Computed values

With r2SCAN+D3(BJ)-ATM, we obtain for Na3InI3Cl3 (P1) an average electron effective mass of 0.75 mₑ.
With HSE06, we obtain for PbRuTeO6 (P312, trigonal) an average volume per atom of 14.3 A^3/atom.
With HSEsol, we obtain for ordered MgSe0.4Te0.6 (I-4m2, tetragonal) a computed direct band gap of 2.920 eV.
With HSE06, we obtain for inverse Heusler Mn2RuSn (F-43m, cubic) a D(E) averaged from about 0.2 eV below to about 0.2 eV above EF of 0.285 states/eV per atom, a spin polarisation in the vicinity of the Fermi level of 49.30 % and a largest atomic spin magnetic moment of 4.228 Bohr magnetons.
With vdW-DF-C09, we obtain for OsBiSb (Pmn2_1, orthorhombic) a computed direct band gap of 0.689 eV.
With r2SCAN, we obtain for Sb3AlPAs3 (R3m, rhombohedral) (remark: doubtful: it relaxed to a cell whose proportions differ from the given one's by over 8%) an average volume per atom of 33.0 A^3/atom.
With r2SCAN, we obtain for RhAuCu4 (F-43m, cubic) an average volume per atom of 12.8 A^3/atom.
With r2SCAN+D3(BJ), we obtain for Ta2CSeS (Cm, monoclinic) a D(E) averaged from about 0.4 eV below to about 0.4 eV above EF of 0.216 states/eV per atom and a maximum phonon frequency at Γ (simulation cell) of 634.1 cm⁻¹.
With r2SCAN, we obtain for InGa2 (R-3m, rhombohedral) an intrinsic resistivity at 300 K of 16.2 micro-ohm cm.
Calculations on ScNbO4 (F-43m) with r2SCAN yield an average volume per atom of 28.4 A^3/atom.
Calculations on SrCuZnGa2 (I-4m2) with PET-OMAD-S (machine-learned potential) yield a min. optical phonon freq. at Γ (imag. as negative) of 47.75 cm⁻¹.
With PBEsol, we obtain for double perovskite La2FeCoO6 (R-3, rhombohedral) an elastic stiffness constant C44 of 72.67 GPa, a largest atomic spin magnetic moment of 3.454 Bohr magnetons, a Hill-averaged Poisson ratio of 0.351, a longitudinal wave velocity of the polycrystalline aggregate of 6.166 km/s, a S-wave velocity of the polycrystalline material of 2.950 km/s and an elastic Debye temperature θD of 442.1 K.
Measurements on V (bc cubic, Im-3m) find a density of 6 g/cm³ (293 K). Calculations on V (Fddd, orthorhombic) with r2SCAN yield a theoretical density of 6.303 g/cm³, an average nearest-neighbor distance of 2.413 Å, a lattice parameter a of 2.413 Å, a b of 4.983 Å, a c lattice constant of 8.928 Å and a mean distance between the vanadium site and the 10 closest atoms of 2.641 Å.
With PBEsol, we obtain for ordered ZnTe0.75Se0.25 (Amm2, orthorhombic) an average electron effective mass of 0.11 mₑ.
With PBEsol, we obtain for NaBaBi (F-43m) an average electron effective mass of 0.15 mₑ.
With LDA, we obtain for Rb2NaKH4 (Cmmm, orthorhombic) a computed bandgap energy of 2.08 eV.
Calculations on SnGeS2 (Pm) with TASK yield an average electron effective mass of 0.31 mₑ.
As measured, AgAlS2 (I-42d) at ambient pressure has a band gap of 3.19 eV (single crystal, 300 K, thermoreflectance). Calculations on chalcopyrite AgAlS2 (at 0.5 gigapascals) with HSE06 yield a computed direct band gap of 2.871 eV.
With r2SCAN+D3(BJ)-ATM, we obtain for B6As3PSb2 (P1, triclinic) an orientationally averaged effective hole mass (harmonic average) of 0.231 mₑ.
Calculations on Ag2Al2SO3 (Pc) with r2SCAN yield an average volume per atom of 14.6 A^3/atom.
With MS1, we obtain for VP4 (C2/c, monoclinic) a D(E) averaged from about 0.2 eV below to about 0.2 eV above EF of 0.463 states/eV per atom.
With HSE06, we obtain for Cu2GeSTeSe (P2_1, monoclinic) a computed bandgap energy of 0.83 eV.
With M05-2X, we obtain for NaAgF6 (R-3, rhombohedral) (+2% [1-100] uniaxial strain, lateral dimensions fixed) a computed bandgap energy of 7.28 eV.
With PET-OMat-S+D3(BJ) (machine-learned potential), we obtain for NaMg3ZnPAs2 (Pmm2) (remark: without LO-TO splitting) a maximum zone-center phonon frequency (no LO-TO splitting) of 336 cm⁻¹.
With PBEsol, we obtain for Zr4RhCu (Cmmm, orthorhombic) a D(E) averaged from about 0.2 eV below to about 0.2 eV above EF of 0.550 states/eV per atom, a Voigt–Reuss–Hill shear modulus of 52.83 GPa, an aggregate Young's modulus Y (VRH) of 140.2 GPa, a Hill-averaged Poisson ratio of 0.327, a longitudinal wave velocity of the polycrystalline aggregate of 5.117 km/s and a S-wave velocity of the polycrystalline material of 2.593 km/s.
Calculations on MnO (P6_3mc, hexagonal) (using the CdO cell parameters) with PBEsol+DMFT yield a maximum PM-phase persistent d-shell moment of 4.882 Bohr magnetons and a maximum short-time (τ = 0) d-shell moment of 4.894 Bohr magnetons.
With rev-vdW-DF2, we obtain for H2InBr5 (P1, triclinic) an orientationally averaged effective hole mass (harmonic average) of 1.251 mₑ.
Calculations on AlB6N4P3 (R3m, rhombohedral) (biaxial ε∥ = -1.5%, (0001) plane) with PBEsol yield a D(E) averaged from about 0.4 eV below to about 0.4 eV above EF of 0.068 states/eV per atom, a strain energy of 5.418 meV atom⁻¹ and a mean in-plane stress (negative in compression) of -6.028 GPa.
Calculations on HfSi4C5 (Cm, monoclinic) (using the GeSi4C5 cell parameters) with PET-OMat-S (machine-learned potential) (remark: doubtful: a control may not isolate what it is meant to, or may not be quite as described) yield a min. optical phonon freq. at Γ (imag. as negative) of -420.3 cm⁻¹.
Calculations on HfAuIn (F-43m, cubic) with rSCAN yield an orientationally averaged effective hole mass (harmonic average) of 0.518 mₑ.
With LDA, we obtain for NiAs-type SnCu (P63/mmc) (remark: without LO-TO splitting) a maximum zone-center phonon frequency (no LO-TO splitting) of 240 cm⁻¹.
Calculations on RuAl3 (Cmcm, orthorhombic) with PBEsol yield an average volume per atom of 14.9 A^3/atom.